Relaxed structures from a DFT study of Sb on Mo's site in MoSe2 (P63/mmc)

They can include metastable forms and reference structures, such as a clean host or a free molecule. Learned potentials proposed many of the starting structures, and made any amorphous part.

A periodic cell (Mo37SbSe76, atomic moments summing to 0.9 μB), relaxed in r2SCAN+rVV10:
114
Lattice="-11.5687 -8.5875 0 -13.2214 5.725 0 -6.6107 0 -13.0926" pbc="T T T"
Se -16.385 -7.753 -11.492
Se -24.755 -4.775 -11.48
Se -14.867 -4.771 -11.476
Se -18.196 -4.54 -11.506
Se -9.98 -1.957 -11.506
Se -26.387 -1.929 -11.494
Se -23.116 -1.907 -11.485
Se -13.234 -1.923 -11.48
Se -19.846 -1.795 -11.508
Se -16.51 -1.842 -11.496
Se -24.802 0.931 -11.485
Se -11.629 0.922 -11.515
Se -8.385 0.868 -11.458
Se -21.498 0.986 -11.482
Se -18.17 0.986 -11.48
Se -14.858 0.952 -11.492
Se -19.831 3.83 -11.455
Se -16.449 3.762 -11.504
Se -21.45 -4.781 -11.449
Mo -14.766 -6.679 -9.819
Sb -18.064 -6.582 -9.82
Mo -26.407 -3.836 -9.819
Mo -23.116 -3.809 -9.819
Mo -13.22 -3.83 -9.819
Mo -16.46 -3.709 -9.819
Mo -19.851 -3.635 -9.819
Mo -8.364 -1.056 -9.819
Mo -24.765 -0.973 -9.819
Mo -11.593 -0.967 -9.82
Mo -21.488 -0.91 -9.82
Mo -18.178 -0.909 -9.819
Mo -14.87 -0.932 -9.819
Mo -10.051 1.849 -9.82
Mo -23.176 1.897 -9.82
Mo -19.833 1.921 -9.819
Mo -16.487 1.896 -9.819
Mo -13.221 1.896 -9.819
Mo -18.066 4.669 -9.819
Se -21.45 -4.781 -8.191
Se -14.867 -4.771 -8.162
Se -11.58 -4.794 -8.154
Se -23.115 -1.907 -8.154
Se -13.234 -1.923 -8.159
Se -8.385 0.868 -8.181
Se -21.499 0.985 -8.157
Se -18.17 0.986 -8.159
Se -19.831 3.83 -8.184
Se -13.186 3.813 -8.159
Se -16.386 -7.752 -8.147
Se -18.197 -4.54 -8.132
Se -9.981 -1.957 -8.133
Se -26.387 -1.929 -8.144
Se -19.846 -1.795 -8.131
Se -16.51 -1.842 -8.142
Se -11.629 0.922 -8.124
Se -14.858 0.952 -8.147
Se -16.449 3.762 -8.134
Se -18.177 -6.678 -4.941
Se -14.869 -6.679 -4.932
Se -11.567 -6.679 -4.925
Se -23.137 -3.815 -4.93
Se -19.833 -3.813 -4.935
Se -16.522 -3.815 -4.934
Se -13.218 -3.817 -4.929
Se -9.917 -3.819 -4.93
Se -21.487 -0.953 -4.928
Se -18.178 -0.954 -4.932
Se -14.872 -0.953 -4.931
Se -11.569 -0.954 -4.932
Se -8.264 -0.956 -4.939
Se -4.955 -0.956 -4.936
Se -19.832 1.907 -4.934
Se -16.525 1.908 -4.931
Se -13.222 1.911 -4.93
Se -9.917 1.909 -4.938
Se -14.872 4.772 -4.929
Mo -13.221 -7.634 -3.267
Mo -21.483 -4.771 -3.275
Mo -18.178 -4.77 -3.278
Mo -14.873 -4.771 -3.272
Mo -11.568 -4.77 -3.267
Mo -8.262 -4.77 -3.271
Mo -23.136 -1.908 -3.266
Mo -19.831 -1.907 -3.272
Mo -16.525 -1.908 -3.273
Mo -13.22 -1.908 -3.271
Mo -9.915 -1.908 -3.274
Mo -6.61 -1.908 -3.278
Mo -18.179 0.955 -3.274
Mo -14.873 0.955 -3.272
Mo -11.568 0.955 -3.274
Mo -8.263 0.954 -3.281
Mo -4.957 0.954 -3.278
Mo -16.526 3.817 -3.273
Mo -13.221 3.818 -3.269
Se -14.877 -6.68 -1.612
Se -11.568 -6.679 -1.605
Se -23.134 -3.819 -1.61
Se -19.829 -3.818 -1.616
Se -16.527 -3.817 -1.615
Se -13.223 -3.814 -1.61
Se -9.913 -3.813 -1.611
Se -6.609 -3.814 -1.614
Se -21.482 -0.953 -1.61
Se -18.178 -0.954 -1.614
Se -14.874 -0.953 -1.614
Se -11.566 -0.953 -1.614
Se -8.261 -0.952 -1.619
Se -4.959 -0.954 -1.618
Se -16.527 1.908 -1.614
Se -13.22 1.908 -1.612
Se -9.913 1.907 -1.618
Se -6.611 1.909 -1.621
Se -14.875 4.77 -1.608

A periodic cell (Mo17SbSe36, charge +1, net moment 2 μB), relaxed in HSE06:
54
Lattice="9.916 0 0 4.958 8.5875 0 0 0 13.0926" pbc="T T T"
Se 1.784 0.854 1.618
Se 4.969 0.933 1.563
Se 8.15 0.886 1.627
Se 6.614 3.818 1.648
Se 9.896 3.99 1.616
Se 4.959 6.676 1.646
Se 8.298 6.706 1.564
Se 11.553 6.707 1.566
Se 3.283 3.805 1.657
Mo 3.431 1.858 3.27
Mo 6.492 1.88 3.27
Sb 9.955 1.942 3.27
Mo 4.95 4.763 3.27
Mo 8.22 4.902 3.27
Mo 11.587 4.909 3.269
Mo 6.693 7.53 3.27
Mo 13.145 7.544 3.27
Mo 9.926 7.645 3.27
Se 1.785 0.853 4.922
Se 8.15 0.886 4.913
Se 3.283 3.805 4.882
Se 6.615 3.817 4.89
Se 9.897 3.989 4.923
Se 4.96 6.675 4.894
Se 4.97 0.932 4.977
Se 8.299 6.704 4.976
Se 11.553 6.706 4.974
Se 3.305 1.907 8.181
Se 6.611 1.907 8.181
Se 9.916 1.908 8.18
Se 4.956 4.769 8.181
Se 8.262 4.769 8.182
Se 11.568 4.77 8.181
Se 6.609 7.633 8.183
Se 9.917 7.635 8.184
Se 13.222 7.634 8.181
Mo 1.656 0.958 9.816
Mo 4.963 0.96 9.816
Mo 8.268 0.959 9.816
Mo 3.308 3.82 9.816
Mo 6.613 3.82 9.816
Mo 9.92 3.821 9.816
Mo 4.961 6.682 9.816
Mo 8.267 6.683 9.816
Mo 11.574 6.683 9.816
Se 8.262 4.77 11.449
Se 9.917 7.633 11.448
Se 3.304 1.908 11.451
Se 6.612 1.908 11.451
Se 9.916 1.909 11.451
Se 4.956 4.769 11.451
Se 11.568 4.771 11.451
Se 6.609 7.633 11.45
Se 13.221 7.634 11.451

A periodic cell (Mo17SbSe36, net moment 1 μB), relaxed in HSE06:
54
Lattice="9.916 0 0 4.958 8.5875 0 0 0 13.0926" pbc="T T T"
Se 1.778 0.83 1.599
Se 4.949 0.943 1.589
Se 3.304 3.82 1.645
Se 6.616 3.815 1.647
Se 9.871 3.99 1.602
Se 4.956 6.686 1.65
Se 8.299 6.702 1.569
Se 11.549 6.683 1.592
Se 8.17 0.898 1.655
Mo 3.385 1.9 3.27
Mo 6.503 1.888 3.27
Sb 10.06 1.995 3.27
Mo 4.964 4.773 3.27
Mo 11.596 4.846 3.27
Mo 8.22 4.899 3.27
Mo 6.701 7.531 3.27
Mo 9.906 7.631 3.27
Mo 13.146 7.552 3.27
Se 1.78 0.828 4.94
Se 8.17 0.897 4.885
Se 3.305 3.82 4.895
Se 6.616 3.814 4.892
Se 9.871 3.988 4.939
Se 4.956 6.686 4.891
Se 11.549 6.682 4.948
Se 4.949 0.942 4.95
Se 8.3 6.702 4.971
Se 3.303 1.907 8.18
Se 6.609 1.905 8.179
Se 9.913 1.907 8.179
Se 4.955 4.769 8.179
Se 8.261 4.769 8.181
Se 11.566 4.769 8.18
Se 6.606 7.631 8.182
Se 9.915 7.634 8.182
Se 13.219 7.633 8.179
Mo 1.654 0.957 9.816
Mo 4.96 0.959 9.816
Mo 8.265 0.957 9.816
Mo 3.307 3.819 9.816
Mo 6.611 3.818 9.816
Mo 9.918 3.819 9.816
Mo 4.958 6.681 9.816
Mo 8.265 6.682 9.816
Mo 11.572 6.682 9.816
Se 8.259 4.769 11.45
Se 9.915 7.633 11.45
Se 3.302 1.907 11.452
Se 6.609 1.906 11.453
Se 9.913 1.907 11.452
Se 4.955 4.769 11.452
Se 11.567 4.769 11.451
Se 6.607 7.632 11.451
Se 13.219 7.633 11.453

A periodic cell (Mo17SbSe36, charge -1), relaxed in HSE06 with forces of up to 0.11 eV/Å left:
54
Lattice="9.916 0 0 4.958 8.5875 0 0 0 13.0926" pbc="T T T"
Se 1.79 0.819 1.589
Se 4.969 0.95 1.585
Se 3.29 3.81 1.649
Se 9.871 4.009 1.591
Se 8.303 6.707 1.609
Se 11.568 6.697 1.593
Se 8.215 0.924 1.681
Se 6.616 3.827 1.657
Se 4.967 6.671 1.656
Mo 3.392 1.883 3.272
Mo 6.52 1.892 3.272
Sb 10.123 2.03 3.273
Mo 4.951 4.762 3.273
Mo 8.239 4.872 3.273
Mo 11.586 4.857 3.273
Mo 6.678 7.557 3.272
Mo 9.93 7.647 3.273
Mo 13.171 7.562 3.273
Se 8.215 0.922 4.865
Se 3.29 3.81 4.896
Se 6.617 3.826 4.887
Se 4.968 6.67 4.89
Se 8.303 6.707 4.936
Se 1.794 0.818 4.955
Se 4.969 0.949 4.959
Se 9.871 4.007 4.955
Se 11.568 6.697 4.952
Se 3.316 1.914 8.182
Se 6.622 1.912 8.18
Se 9.925 1.914 8.181
Se 4.967 4.776 8.18
Se 8.272 4.776 8.182
Se 11.578 4.776 8.182
Se 6.618 7.637 8.183
Se 9.926 7.641 8.183
Se 13.231 7.641 8.179
Mo 1.666 0.963 9.818
Mo 4.973 0.965 9.819
Mo 8.277 0.964 9.819
Mo 3.318 3.826 9.819
Mo 6.623 3.824 9.819
Mo 9.929 3.827 9.819
Mo 4.97 6.688 9.819
Mo 8.276 6.689 9.819
Mo 11.584 6.689 9.818
Se 3.314 1.914 11.456
Se 6.623 1.912 11.459
Se 9.926 1.914 11.456
Se 4.967 4.776 11.457
Se 8.27 4.776 11.454
Se 11.579 4.777 11.456
Se 6.619 7.639 11.455
Se 9.927 7.639 11.455
Se 13.231 7.641 11.458

A periodic cell (Mo17SbSe36, charge -2, net moment 1 μB), relaxed in HSE06 with forces of up to 0.11 eV/Å left:
54
Lattice="9.916 0 0 4.958 8.5875 0 0 0 13.0926" pbc="T T T"
Se 8.107 0.847 1.556
Se 1.781 0.858 1.599
Se 4.97 0.928 1.585
Se 9.914 3.962 1.603
Se 8.285 6.681 1.62
Se 11.562 6.69 1.594
Se 3.281 3.792 1.659
Se 6.614 3.81 1.654
Se 4.964 6.658 1.656
Mo 3.399 1.852 3.273
Mo 6.516 1.881 3.272
Sb 9.865 1.866 3.273
Mo 4.943 4.744 3.273
Mo 8.245 4.831 3.273
Mo 11.576 4.858 3.273
Mo 13.168 7.544 3.275
Mo 6.662 7.562 3.274
Mo 9.929 7.632 3.273
Se 1.784 0.856 4.947
Se 3.281 3.792 4.887
Se 6.614 3.809 4.89
Se 9.914 3.958 4.943
Se 4.965 6.657 4.893
Se 8.286 6.68 4.926
Se 8.108 0.846 4.99
Se 4.972 0.927 4.96
Se 11.562 6.688 4.954
Se 3.306 1.894 8.181
Se 6.612 1.894 8.181
Se 9.916 1.896 8.18
Se 4.957 4.757 8.177
Se 8.263 4.757 8.181
Se 11.568 4.757 8.18
Se 6.608 7.617 8.18
Se 9.916 7.622 8.181
Se 13.223 7.621 8.179
Mo 1.657 0.943 9.818
Mo 4.962 0.946 9.821
Mo 8.268 0.945 9.819
Mo 3.309 3.806 9.819
Mo 6.612 3.807 9.819
Mo 9.92 3.808 9.821
Mo 4.961 6.666 9.82
Mo 8.266 6.669 9.819
Mo 11.574 6.669 9.818
Se 3.304 1.893 11.46
Se 6.613 1.895 11.46
Se 9.917 1.894 11.46
Se 4.958 4.755 11.462
Se 8.26 4.756 11.458
Se 11.569 4.758 11.458
Se 6.609 7.62 11.459
Se 9.917 7.619 11.458
Se 13.222 7.62 11.459

A periodic cell (Mo17SbSe36, charge -3), relaxed in HSE06:
54
Lattice="9.916 0 0 4.958 8.5875 0 0 0 13.0926" pbc="T T T"
Se 8.072 0.829 1.496
Se 1.798 0.855 1.565
Se 4.965 0.932 1.59
Se 9.917 3.975 1.572
Se 8.283 6.681 1.627
Se 11.563 6.686 1.602
Se 3.286 3.794 1.655
Se 6.622 3.807 1.658
Se 4.964 6.67 1.663
Sb 9.844 1.847 3.274
Mo 3.391 1.862 3.273
Mo 6.525 1.875 3.27
Mo 4.948 4.747 3.273
Mo 8.259 4.824 3.272
Mo 11.578 4.843 3.273
Mo 6.663 7.577 3.274
Mo 9.927 7.632 3.273
Mo 13.168 7.558 3.276
Se 3.286 3.793 4.891
Se 6.624 3.805 4.883
Se 4.965 6.668 4.889
Se 8.284 6.679 4.919
Se 11.562 6.68 4.947
Se 8.073 0.828 5.05
Se 1.803 0.852 4.981
Se 4.971 0.93 4.954
Se 9.917 3.969 4.974
Se 3.307 1.894 8.18
Se 6.611 1.894 8.178
Se 9.916 1.899 8.177
Se 4.959 4.761 8.171
Se 8.262 4.757 8.18
Se 11.568 4.756 8.179
Se 6.606 7.615 8.178
Se 9.915 7.624 8.18
Se 13.225 7.624 8.176
Mo 1.656 0.942 9.817
Mo 4.963 0.948 9.824
Mo 8.27 0.945 9.819
Mo 3.313 3.808 9.819
Mo 6.609 3.806 9.817
Mo 9.919 3.808 9.823
Mo 4.96 6.665 9.822
Mo 8.265 6.669 9.82
Mo 11.577 6.669 9.816
Se 3.303 1.894 11.461
Se 6.617 1.895 11.463
Se 9.919 1.893 11.463
Se 4.962 4.756 11.469
Se 8.256 4.756 11.46
Se 11.571 4.759 11.459
Se 6.609 7.619 11.46
Se 9.919 7.618 11.46
Se 13.222 7.62 11.461

A periodic cell (Mo17SbSe36, charge -1, net moment 2 μB), relaxed in HSE06:
54
Lattice="9.916 0 0 4.958 8.5875 0 0 0 13.0926" pbc="T T T"
Se 1.8 0.838 1.569
Se 4.953 0.946 1.597
Se 8.123 0.87 1.591
Se 3.303 3.821 1.645
Se 6.618 3.82 1.648
Se 9.888 3.994 1.578
Se 8.301 6.698 1.585
Se 11.551 6.683 1.595
Se 4.961 6.698 1.656
Mo 3.378 1.904 3.27
Mo 6.513 1.898 3.269
Sb 9.99 1.953 3.271
Mo 4.96 4.776 3.27
Mo 11.592 4.842 3.27
Mo 8.233 4.876 3.269
Mo 6.706 7.556 3.27
Mo 9.916 7.633 3.27
Mo 13.145 7.556 3.271
Se 4.954 0.946 4.942
Se 8.123 0.87 4.949
Se 3.303 3.821 4.894
Se 6.618 3.819 4.891
Se 4.962 6.697 4.886
Se 11.551 6.682 4.946
Se 1.802 0.836 4.971
Se 9.888 3.992 4.963
Se 8.302 6.697 4.954
Se 3.305 1.909 8.18
Se 6.61 1.907 8.178
Se 9.915 1.908 8.177
Se 4.957 4.771 8.176
Se 8.261 4.77 8.18
Se 11.568 4.77 8.179
Se 6.607 7.631 8.18
Se 9.915 7.635 8.18
Se 13.221 7.634 8.178
Mo 1.656 0.957 9.816
Mo 4.961 0.959 9.817
Mo 8.267 0.958 9.816
Mo 3.309 3.82 9.816
Mo 6.612 3.82 9.815
Mo 9.919 3.82 9.816
Mo 4.96 6.681 9.816
Mo 8.266 6.683 9.816
Mo 11.573 6.682 9.815
Se 3.304 1.908 11.454
Se 6.611 1.907 11.454
Se 9.915 1.907 11.454
Se 4.958 4.77 11.456
Se 8.26 4.769 11.451
Se 11.569 4.77 11.452
Se 6.609 7.632 11.452
Se 9.916 7.632 11.452
Se 13.22 7.633 11.454

A periodic cell (Mo17SbSe36, charge -1), relaxed in HSE06:
54
Lattice="9.916 0 0 4.958 8.5875 0 0 0 13.0926" pbc="T T T"
Se 1.771 0.843 1.608
Se 4.961 0.946 1.58
Se 3.287 3.81 1.647
Se 9.883 3.985 1.604
Se 8.294 6.699 1.605
Se 11.558 6.692 1.586
Se 8.18 0.903 1.655
Se 6.609 3.826 1.651
Se 4.962 6.671 1.652
Mo 3.39 1.88 3.27
Mo 6.509 1.892 3.269
Sb 10.016 1.98 3.27
Mo 4.946 4.762 3.27
Mo 8.236 4.864 3.27
Mo 11.582 4.859 3.27
Mo 6.675 7.56 3.27
Mo 9.923 7.641 3.27
Mo 13.157 7.556 3.27
Se 1.773 0.842 4.931
Se 8.18 0.901 4.884
Se 3.287 3.81 4.892
Se 6.609 3.825 4.888
Se 9.883 3.982 4.936
Se 4.962 6.67 4.889
Se 8.294 6.699 4.934
Se 4.961 0.946 4.959
Se 11.558 6.692 4.954
Se 3.304 1.907 8.179
Se 6.611 1.906 8.177
Se 9.914 1.907 8.178
Se 4.956 4.769 8.177
Se 8.262 4.769 8.179
Se 11.567 4.769 8.179
Se 6.608 7.631 8.18
Se 9.916 7.634 8.18
Se 13.22 7.634 8.177
Mo 1.655 0.956 9.816
Mo 4.961 0.958 9.816
Mo 8.266 0.957 9.816
Mo 3.307 3.819 9.816
Mo 6.612 3.818 9.816
Mo 9.918 3.819 9.816
Mo 4.959 6.681 9.816
Mo 8.265 6.682 9.816
Mo 11.573 6.682 9.816
Se 3.303 1.907 11.454
Se 6.611 1.907 11.455
Se 9.915 1.907 11.454
Se 4.956 4.769 11.455
Se 8.26 4.77 11.452
Se 11.568 4.77 11.453
Se 6.608 7.633 11.453
Se 9.916 7.633 11.452
Se 13.22 7.634 11.455

A periodic cell (Mo17SbSe36, net moment 3 μB), relaxed in HSE06:
54
Lattice="9.916 0 0 4.958 8.5875 0 0 0 13.0926" pbc="T T T"
Se 1.805 0.849 1.582
Se 4.969 0.934 1.573
Se 8.117 0.868 1.575
Se 9.904 4.009 1.582
Se 8.295 6.703 1.576
Se 11.554 6.708 1.577
Se 3.282 3.806 1.659
Se 6.62 3.816 1.652
Se 4.96 6.683 1.65
Mo 3.418 1.859 3.27
Mo 6.506 1.881 3.269
Sb 9.935 1.929 3.27
Mo 4.952 4.766 3.27
Mo 8.23 4.889 3.27
Mo 11.581 4.897 3.27
Mo 6.688 7.545 3.27
Mo 9.927 7.646 3.27
Mo 13.151 7.555 3.271
Se 3.282 3.805 4.881
Se 6.62 3.815 4.887
Se 4.96 6.682 4.891
Se 1.807 0.848 4.957
Se 4.97 0.933 4.966
Se 8.117 0.868 4.965
Se 9.903 4.008 4.958
Se 8.296 6.702 4.963
Se 11.554 6.706 4.964
Se 3.305 1.909 8.181
Se 6.611 1.909 8.181
Se 9.916 1.909 8.179
Se 4.957 4.77 8.178
Se 8.262 4.77 8.181
Se 11.569 4.77 8.18
Se 6.608 7.632 8.182
Se 9.916 7.635 8.182
Se 13.223 7.634 8.18
Mo 1.656 0.958 9.816
Mo 4.963 0.959 9.817
Mo 8.269 0.959 9.816
Mo 3.31 3.821 9.816
Mo 6.612 3.821 9.815
Mo 9.92 3.821 9.816
Mo 4.962 6.68 9.816
Mo 8.267 6.683 9.816
Mo 11.574 6.683 9.815
Se 8.261 4.77 11.45
Se 9.917 7.632 11.449
Se 3.305 1.909 11.452
Se 6.612 1.909 11.452
Se 9.916 1.908 11.453
Se 4.957 4.769 11.454
Se 11.57 4.771 11.45
Se 6.609 7.632 11.451
Se 13.222 7.633 11.451

A periodic cell (Mo17SbSe36, net moment 1 μB), relaxed in HSE06 with forces of up to 0.11 eV/Å left:
54
Lattice="9.916 0 0 4.958 8.5875 0 0 0 13.0926" pbc="T T T"
Se 1.772 0.867 1.62
Se 4.96 0.938 1.581
Se 8.146 0.883 1.628
Se 6.618 3.817 1.647
Se 9.903 3.975 1.618
Se 4.959 6.679 1.647
Se 8.294 6.703 1.562
Se 11.551 6.697 1.588
Se 3.298 3.815 1.655
Mo 3.408 1.876 3.27
Mo 6.508 1.885 3.269
Sb 9.954 1.941 3.27
Mo 4.96 4.768 3.27
Mo 8.227 4.902 3.27
Mo 11.589 4.875 3.27
Mo 6.697 7.535 3.27
Mo 9.909 7.636 3.27
Mo 13.153 7.557 3.27
Se 1.773 0.866 4.919
Se 8.147 0.882 4.911
Se 3.299 3.815 4.885
Se 6.619 3.816 4.892
Se 9.904 3.973 4.922
Se 4.959 6.679 4.893
Se 4.961 0.937 4.958
Se 8.294 6.702 4.978
Se 11.552 6.696 4.952
Se 3.305 1.908 8.18
Se 6.612 1.907 8.18
Se 9.916 1.908 8.179
Se 4.956 4.769 8.179
Se 8.263 4.769 8.181
Se 11.569 4.77 8.179
Se 6.609 7.633 8.182
Se 9.917 7.635 8.183
Se 13.222 7.634 8.18
Mo 1.656 0.958 9.816
Mo 4.962 0.959 9.816
Mo 8.268 0.958 9.816
Mo 3.308 3.819 9.816
Mo 6.613 3.82 9.816
Mo 9.92 3.82 9.816
Mo 4.961 6.681 9.816
Mo 8.266 6.683 9.816
Mo 11.574 6.682 9.816
Se 8.262 4.77 11.45
Se 9.918 7.634 11.449
Se 3.305 1.908 11.453
Se 6.612 1.908 11.453
Se 9.916 1.909 11.453
Se 4.956 4.769 11.453
Se 11.569 4.771 11.452
Se 6.609 7.633 11.451
Se 13.221 7.634 11.452

A periodic cell (Mo17SbSe36, charge +1, net moment 2 μB), relaxed in DD-RSH-CAM:
54
Lattice="9.916 0 0 4.958 8.5875 0 0 0 13.0926" pbc="T T T"
Se 1.787 0.852 1.612
Se 4.969 0.933 1.561
Se 8.148 0.885 1.62
Se 6.614 3.817 1.646
Se 9.896 3.994 1.61
Se 4.959 6.676 1.644
Se 8.298 6.706 1.562
Se 11.553 6.708 1.564
Se 3.282 3.805 1.657
Mo 3.431 1.857 3.27
Mo 6.494 1.88 3.27
Sb 9.955 1.943 3.27
Mo 4.951 4.764 3.27
Mo 8.22 4.901 3.27
Mo 11.586 4.909 3.269
Mo 6.692 7.531 3.27
Mo 13.146 7.545 3.27
Mo 9.926 7.645 3.27
Se 1.788 0.851 4.928
Se 8.148 0.885 4.92
Se 3.282 3.805 4.883
Se 6.615 3.817 4.892
Se 9.896 3.993 4.93
Se 4.959 6.675 4.896
Se 4.97 0.932 4.979
Se 8.299 6.704 4.977
Se 11.554 6.707 4.975
Se 3.305 1.907 8.18
Se 6.611 1.907 8.18
Se 9.916 1.908 8.179
Se 4.956 4.769 8.18
Se 8.262 4.769 8.181
Se 11.568 4.77 8.18
Se 6.608 7.633 8.182
Se 9.917 7.635 8.184
Se 13.222 7.634 8.18
Mo 1.656 0.958 9.816
Mo 4.963 0.96 9.816
Mo 8.268 0.959 9.816
Mo 3.309 3.82 9.816
Mo 6.614 3.82 9.816
Mo 9.92 3.821 9.816
Mo 4.961 6.682 9.816
Mo 8.267 6.683 9.816
Mo 11.575 6.683 9.816
Se 8.262 4.769 11.45
Se 9.917 7.633 11.448
Se 3.304 1.908 11.452
Se 6.611 1.908 11.452
Se 9.915 1.908 11.453
Se 4.955 4.769 11.452
Se 11.568 4.771 11.451
Se 6.609 7.633 11.451
Se 13.221 7.634 11.452

A periodic cell (Mo17SbSe36, net moment 1 μB), relaxed in DD-RSH-CAM:
54
Lattice="9.916 0 0 4.958 8.5875 0 0 0 13.0926" pbc="T T T"
Se 1.781 0.829 1.594
Se 4.95 0.943 1.587
Se 8.167 0.897 1.649
Se 3.303 3.819 1.647
Se 6.616 3.814 1.645
Se 9.873 3.994 1.596
Se 4.955 6.686 1.648
Se 8.299 6.703 1.566
Se 11.549 6.684 1.59
Mo 3.387 1.895 3.27
Mo 6.505 1.887 3.27
Sb 10.059 1.995 3.27
Mo 4.964 4.773 3.27
Mo 11.594 4.85 3.27
Mo 8.219 4.9 3.27
Mo 6.7 7.529 3.27
Mo 9.905 7.631 3.27
Mo 13.147 7.554 3.27
Se 1.783 0.828 4.946
Se 8.168 0.896 4.891
Se 3.303 3.819 4.893
Se 6.616 3.813 4.894
Se 9.873 3.992 4.944
Se 4.955 6.685 4.893
Se 11.549 6.684 4.95
Se 4.95 0.942 4.952
Se 8.299 6.703 4.974
Se 3.303 1.907 8.179
Se 6.609 1.905 8.178
Se 9.913 1.907 8.178
Se 4.955 4.769 8.178
Se 8.261 4.768 8.18
Se 11.566 4.769 8.179
Se 6.606 7.631 8.181
Se 9.915 7.634 8.181
Se 13.219 7.633 8.178
Mo 1.654 0.957 9.816
Mo 4.96 0.959 9.816
Mo 8.266 0.957 9.816
Mo 3.307 3.819 9.816
Mo 6.612 3.818 9.816
Mo 9.918 3.819 9.816
Mo 4.958 6.681 9.816
Mo 8.265 6.682 9.816
Mo 11.572 6.682 9.816
Se 3.302 1.907 11.453
Se 6.609 1.906 11.454
Se 9.913 1.907 11.453
Se 4.955 4.769 11.453
Se 8.259 4.768 11.45
Se 11.566 4.769 11.452
Se 6.607 7.632 11.451
Se 9.915 7.633 11.45
Se 13.218 7.634 11.454

A periodic cell (Mo17SbSe36, charge -1), relaxed in DD-RSH-CAM with forces of up to 0.12 eV/Å left:
54
Lattice="9.916 0 0 4.958 8.5875 0 0 0 13.0926" pbc="T T T"
Se 1.793 0.819 1.584
Se 4.97 0.949 1.583
Se 3.289 3.809 1.649
Se 9.872 4.013 1.586
Se 8.303 6.707 1.609
Se 11.568 6.698 1.59
Se 8.212 0.923 1.675
Se 6.617 3.826 1.656
Se 4.967 6.671 1.655
Mo 3.394 1.88 3.272
Mo 6.52 1.891 3.272
Sb 10.121 2.028 3.273
Mo 4.951 4.761 3.273
Mo 8.241 4.872 3.273
Mo 11.584 4.859 3.273
Mo 6.678 7.558 3.272
Mo 9.93 7.647 3.272
Mo 13.17 7.563 3.273
Se 8.213 0.921 4.871
Se 3.289 3.81 4.896
Se 6.617 3.826 4.887
Se 4.968 6.67 4.891
Se 8.303 6.707 4.936
Se 1.797 0.817 4.96
Se 4.97 0.948 4.962
Se 9.871 4.01 4.96
Se 11.568 6.698 4.955
Se 3.315 1.914 8.181
Se 6.622 1.911 8.179
Se 9.925 1.914 8.18
Se 4.967 4.776 8.179
Se 8.272 4.776 8.182
Se 11.578 4.776 8.181
Se 6.618 7.637 8.182
Se 9.926 7.641 8.182
Se 13.231 7.641 8.178
Mo 1.667 0.963 9.818
Mo 4.973 0.965 9.819
Mo 8.277 0.964 9.819
Mo 3.318 3.826 9.819
Mo 6.623 3.824 9.819
Mo 9.929 3.827 9.819
Mo 4.969 6.688 9.819
Mo 8.276 6.689 9.819
Mo 11.584 6.689 9.818
Se 3.314 1.914 11.457
Se 6.623 1.912 11.46
Se 9.925 1.914 11.457
Se 4.967 4.775 11.458
Se 8.27 4.776 11.455
Se 11.579 4.777 11.456
Se 6.619 7.639 11.456
Se 9.927 7.639 11.456
Se 13.231 7.641 11.459

A periodic cell (Mo17SbSe36, charge -2, net moment 1 μB), relaxed in DD-RSH-CAM with forces of up to 0.11 eV/Å left:
54
Lattice="9.916 0 0 4.958 8.5875 0 0 0 13.0926" pbc="T T T"
Se 8.107 0.848 1.552
Se 1.782 0.855 1.595
Se 4.971 0.927 1.582
Se 9.915 3.964 1.601
Se 8.287 6.681 1.618
Se 11.562 6.692 1.589
Se 3.279 3.791 1.66
Se 6.613 3.809 1.654
Se 4.964 6.66 1.657
Mo 3.402 1.848 3.273
Mo 6.516 1.88 3.271
Sb 9.866 1.867 3.273
Mo 4.943 4.743 3.273
Mo 8.246 4.832 3.273
Mo 11.573 4.864 3.273
Mo 13.164 7.545 3.275
Mo 6.667 7.561 3.274
Mo 9.93 7.631 3.273
Se 3.279 3.791 4.887
Se 6.614 3.808 4.89
Se 9.914 3.96 4.946
Se 4.964 6.658 4.892
Se 8.287 6.68 4.929
Se 8.108 0.847 4.993
Se 1.785 0.853 4.951
Se 4.974 0.926 4.963
Se 11.562 6.69 4.958
Se 3.306 1.894 8.18
Se 6.612 1.894 8.18
Se 9.916 1.896 8.179
Se 4.957 4.757 8.176
Se 8.263 4.756 8.18
Se 11.568 4.757 8.179
Se 6.608 7.617 8.179
Se 9.916 7.622 8.181
Se 13.223 7.621 8.178
Mo 1.657 0.943 9.818
Mo 4.962 0.946 9.822
Mo 8.269 0.945 9.819
Mo 3.31 3.806 9.82
Mo 6.612 3.807 9.818
Mo 9.919 3.808 9.821
Mo 4.961 6.666 9.82
Mo 8.266 6.669 9.819
Mo 11.575 6.67 9.819
Se 3.303 1.893 11.461
Se 6.614 1.895 11.461
Se 9.917 1.894 11.46
Se 4.958 4.755 11.463
Se 8.26 4.756 11.459
Se 11.569 4.758 11.459
Se 6.609 7.619 11.46
Se 9.917 7.618 11.459
Se 13.222 7.62 11.46
